First-principles data

We ran PBEsol on the (110) surface plane of Ta<sub>5</sub>As<sub>4</sub> (I4/m, no. 87) (6.9 Å thick) and found that its computed bandgap is 0.00 eV. When ordered Sr<sub>0.5</sub>Ca<sub>2.5</sub>Sn<sub>0.5</sub>Ge<sub>0.5</sub>O (Amm2, no. 38) is calculated with HSEsol (remark: doubtful: the step to a band edge, which was taken from another method's bands, may not hold here), the computed bandgap is 0.00 eV. We ran HSE06+D3(BJ) on the (11-20) surface plane of ordered Ga<sub>0.75</sub>Al<sub>0.25</sub>As (P3m1, no. 156) (10.0 Å thick) and found that its computed bandgap is 1.91 eV. Measurements on Ga0.75Al0.25As (alloy, F-43m) find a band gap of 1.81 eV (film, 300 K, direct, reflectivity). We ran PBE0@PBE on a sheet of 1T-HfSe2 (P-3m1) (4 layers) and found that its computed bandgap is 1.78 eV. In experiments on bulk HfSe2 (P-3m1), the band gap is 1.1 eV. We ran SCAN on the (0001) surface plane of beta-trisilicon tetranitride (4.4 Å thick) and found that its computed bandgap is 1.52 eV. Experiment gives bulk Si3N4 (amorphous) a band gap of 5.0 eV (stoichiometric). When the (100) surface plane of Al<sub>2</sub>Ru (I4/mmm, no. 139) (6.2 Å thick) is calculated with r²SCAN, the computed bandgap is 0.00 eV. Experiment gives bulk Al2Ru (Fddd) a band gap of 0.3 eV (polycrystal, 95% dense, Arrhenius fit of resistivity above 500 K). We ran PBEsol on the (010) surface plane of orthorhombic zinc dichloride (15.6 Å thick) and found that its computed bandgap is 3.53 eV. We ran PBEsol on the (100) surface plane of ordered Zr<sub>0.5</sub>Ti<sub>0.5</sub>Si (Pmn2<sub>1</sub>, no. 31) (3.7 Å thick) and found that its computed bandgap is 0.00 eV. We ran PBE+D3(BJ) on Cs3KAg2Bi2 (Pm) and found that its computed bandgap is 0.89 eV. When a free-standing 2D crystal of ordered In<sub>0.5</sub>Ga<sub>0.5</sub>Se (Cm, no. 8) (1 ML) is calculated with HSE06@PBE, the computed bandgap is 2.37 eV. When AlGa<sub>2</sub>SbAs<sub>2</sub> (P3m1, no. 156) is calculated with r²SCAN, the computed bandgap is 0.27 eV. We ran r²SCAN on the (100) surface plane of ordered AlP<sub>0.2</sub>As<sub>0.8</sub> (Imm2, no. 44) (4.0 Å thick) and found that its computed bandgap is 2.34 eV. We ran PBE0@PBE on CdPbTeSO<sub>6</sub> (Pm, no. 6) and found that its computed bandgap is 4.06 eV. We ran PBE0@PBE on ferroelectric lithium metatantalate (R3c, no. 161) and found that its computed bandgap is 6.33 eV. Experimentally, LiTaO3 (R3c) has a band gap of 4.71 eV (UV absorption edge). When the (110) surface plane of CsCl-type AgSc (9.7 Å thick) is calculated with PBEsol, the computed bandgap is 0.00 eV. We ran LDA on a sheet of 3R-WS2 (R3m) (2 layers) and found that its computed bandgap is 1.35 eV. When WS2 (R3m) is measured, the optical gap is 1.95 eV (film, 1 layer, 295 K, micro-photoluminescence peak). We ran HSE06@PBE on CuPt-type In<sub>0.5</sub>Ga<sub>0.5</sub>P and found that its computed bandgap is 1.45 eV. As measured, it has a band gap of 1.85 eV (CuPt-ordered, 298 K, ordered alloy, smallest gap observed). When the (100) surface of In4GaPAs4 (I-4m2) (8.4 Å film) is calculated with HSE06, the computed bandgap is 1.61 eV. We ran HSE06+D3(BJ) on AgP<sub>2</sub>BiSe<sub>6</sub> (P2<sub>1</sub>, no. 4) and found that its computed bandgap is 2.50 eV. In the lab, AgP2BiSe6 (R-3) shows a band gap of 1.4 eV (powder, 295 K, diffuse reflectance). We ran HSE06@PBE on Ga<sub>5</sub>InP<sub>3</sub>Sb<sub>3</sub> (Pm, no. 6) and found that its computed bandgap is 0.84 eV. When VTaO<sub>5</sub> (P2/m, no. 10) is calculated with HSE06, the computed bandgap is 2.23 eV. We ran LDA on the (10-10) surface plane of ZnMnTe<sub>2</sub> (P-3m1, no. 164) (7.1 Å thick) and found that its computed bandgap is 0.00 eV. When bulk ZnMnTe2 (alloy, F-43m) is measured, the optical gap is 2.0 eV (UV-vis-NIR absorption edge). We ran PBE on a film, in (010) orientation, of ordered Ba<sub>0.5</sub>Sr<sub>0.5</sub>Mg (~8 Å thick, indexed on the ordered crystal's axes, outermost Ba replaced by Rb) and found that its computed bandgap is 0.00 eV. When GeSb2Se2Te2 (R3m) is calculated with rev-vdW-DF2, the computed bandgap is 0.29 eV. When the (010) surface plane of GeSe<sub>2</sub> (germanium(IV) selenide) (Fdd2, no. 43) (9.7 Å thick) is calculated with PBE0@PBE, the computed bandgap is 3.11 eV. Measurements on bulk GeSe2 (P21/c) find a band gap of 2.74 eV (at an unstated temperature). When Hf<sub>3</sub>SSe<sub>5</sub> (R3, no. 146) is calculated with HSE06@PBE, the computed bandgap is 1.36 eV. We ran PBE on the (11-20) surface plane of ordered ZnSe<sub>0.5</sub>Te<sub>0.5</sub> (P3m1, no. 156) (8.4 Å thick) and found that its computed bandgap is 1.85 eV. As measured, bulk ZnSe0.5Te0.5 (alloy, F-43m) has a band gap of 2.3 eV. When a film, in (110) orientation, of BP (boron monophosphide) (slab thickness of about 8 Å) is calculated with HSE06@PBE, the computed bandgap is 1.29 eV. When a (111) film of Ag3Au (about 9 Å thick, with Sn for the outermost Au) is calculated with PBEsol, the computed bandgap is 0.00 eV. When ordered ScIn<sub>0.5</sub>Ga<sub>0.5</sub>Al<sub>2</sub>O<sub>6</sub> (P1, no. 1) is calculated with mBJ, the computed bandgap is 5.54 eV. We ran LDA on the (100) surface plane of Ti<sub>2</sub>LaKO<sub>6</sub> (I-42m, no. 121) (10.9 Å thick) and found that its computed bandgap is 2.38 eV. When Sn2Ge2S3Te (Pm) is calculated with B3PW91, the computed bandgap is 1.23 eV.